{"compound": "InGa2PSb2", "space_group": "I-4m2", "method": "r2SCAN", "calculated band gap [eV]": 0.28}
{"compound": "Ba2ZrTiO6", "space_group": "P4mm", "method": "WC", "remark": "doubtful: it includes the strain energy of another functional's geometry", "ΔHf [eV/atom]": -3.27}
{"compound": "beta-indium monoselenide", "space_group": "P63/mmc", "system": "(0001)-plane biaxial strain: -4.5%, cell clamped out of plane", "experimental value": "unstrained InSe (P63/mmc): highest zone-centre phonon 227 cm⁻¹ (micro-Raman at room temperature)", "method": "PET-OMAD-S+D3(BJ) (machine-learned potential)", "remark": "without LO-TO splitting", "maximum zone-center phonon frequency (no LO-TO splitting) [cm^-1]": 254}
{"compound": "Al3NO3", "space_group": "R-3m", "method": "PBEsol+U", "me* [m_0]": 0.36}